With r2SCAN, we obtain for Ca2CdO3 in P-3m1 a volume of 13.6 Å3/atom.

With PET-OMAD-S (machine-learned potential), we obtain for Br5 Cs2 I1 Pb2 in Cm, no. 8 a volume of 38.5 Å3/atom.

With r2SCAN+rVV10, we obtain for PdSeO3 in P21/m a volume of 14.9 Å3/atom. As measured, it has a volume of 15.14 Å³/atom (193 K, diffraction).

Calculations on Ge5 Si1 Ta3 in C2, no. 5 with PBEsol yield a volume of 15.6 Å3/atom.

With SG4, we obtain for Nb<sub>3</sub>Ta intermetallic in Fmmm, no. 69 a volume of 17.6 Å3/atom.

With HSE06, we obtain for magnesium mercury zinc telluride (MgHg<sub>3</sub>ZnTe<sub>5</sub>) in R3m, no. 160 a volume of 33.8 Å3/atom.

With HISS, we obtain for Ir<sub>4</sub>Al<sub>3</sub>Sn<sub>3</sub> intermetallic in P2/m, no. 10 a volume of 17.1 Å3/atom.

Calculations on Ni2 Sb2 Sm1 in P4/nmm with r2SCAN (remark: not the ground state) yield a volume of 19.9 Å3/atom.

With r2SCAN+rVV10, we obtain for Mo3Ag in Cmmm a volume of 15.8 Å3/atom.

Calculations on NaCu3ZrTeSeS2 in Cm with r2SCAN yield a volume of 22.4 Å3/atom.

Calculations on Fe<sub>2</sub>Co<sub>3</sub>Ir<sub>7</sub> intermetallic in Cmmm, no. 65 with HSE06 yield a volume of 13.5 Å3/atom.

Calculations on FeCo<sub>3</sub>Pd<sub>2</sub> intermetallic in P3m1, no. 156 with EAM (force field) yield a volume of 12.6 Å3/atom.

Calculations on NbC in Amm2 with SOGGA yield a volume of 11.2 Å3/atom. When NbC (Fm-3m) is measured, the volume is 11.16 Å³/atom (diffraction).

With MACE-MPA-0 (machine-learned potential), we obtain for Ba<sub>5</sub>Ag intermetallic in P4/mmm, no. 123 a volume of 54.0 Å3/atom.

With OFR2, we obtain for Rb3Ag3As2 in R-3m a volume of 29.1 Å3/atom.

With r2SCAN+SOC, we obtain for Sr<sub>3</sub>Pd<sub>7</sub>Al<sub>2</sub> intermetallic in R-3m, no. 166 a volume of 19.5 Å3/atom.

With SevenNet-l3i5 (machine-learned potential), we obtain for BaPtSn<sub>3</sub> intermetallic in Fmm2, no. 42 a volume of 27.9 Å3/atom.

Calculations on Al5 P4 Sb1 in Cm, no. 8 with HSE06 yield a volume of 22.0 Å3/atom.

With PBEsol, we obtain for Cs1 I1 O6 Sr2 in R3, no. 146 a volume of 17.8 Å3/atom.

Calculations on Zn3PbSe4 in Pm-3m with r2SCAN+SOC yield a volume of 21.6 Å3/atom.

With PBE0, we obtain for Al2 As3 Ga1 In3 Sb3 in P31m, no. 157 a volume of 28.6 Å3/atom.

With r2SCAN, we obtain for RhPt<sub>8</sub>Pd<sub>2</sub> intermetallic in C2/m, no. 12 a volume of 15.1 Å3/atom.

With r2SCAN, we obtain for MoFe4 in P-1 (remark: doubtful) a volume of 12.4 Å3/atom.

With r2SCAN+D3(BJ)-ATM, we obtain for In8 S3 Se3 Te2 in Cm, no. 8 a volume of 30.3 Å3/atom.

With r2SCAN+rVV10, we obtain for CdI2-type SiS<sub>2</sub> in P-3m1, no. 164 a volume of 18.3 Å3/atom. Experimentally, SiS2 (I-42d) has a volume of 21.34 Å³/atom (diffraction).

Calculations on Ta<sub>2</sub>MoFe intermetallic in Fm-3m, no. 225 with PBEsol yield a volume of 15.1 Å3/atom.

Calculations on Na<sub>5</sub>Li<sub>3</sub> intermetallic in Im-3m, no. 229 with r2SCAN yield a volume of 31.6 Å3/atom.

Calculations on calcium silver tin sulfide (CaAg<sub>2</sub>SnS<sub>4</sub>) in I-42m, no. 121 with r2SCAN yield a volume of 25.6 Å3/atom.

Calculations on MgScZrIr intermetallic in F-43m, no. 216 with PBEsol yield a volume of 18.3 Å3/atom.

With MACE-MPA-0 (machine-learned potential), we obtain for Hf2ZrO in C2 a volume of 17.5 Å3/atom.

With SevenNet-0 (machine-learned potential), we obtain for nickel vanadium oxide (NiV<sub>2</sub>O<sub>6</sub>) in Amm2, no. 38 a volume of 15.5 Å3/atom. Experimentally, NiV2O6 (P-1) has a volume of 10.88 Å³/atom (diffraction).

Calculations on Au<sub>2</sub>Cu<sub>2</sub>Sn<sub>3</sub>Bi intermetallic in P3m1, no. 156 with PBEsol yield a volume of 21.1 Å3/atom.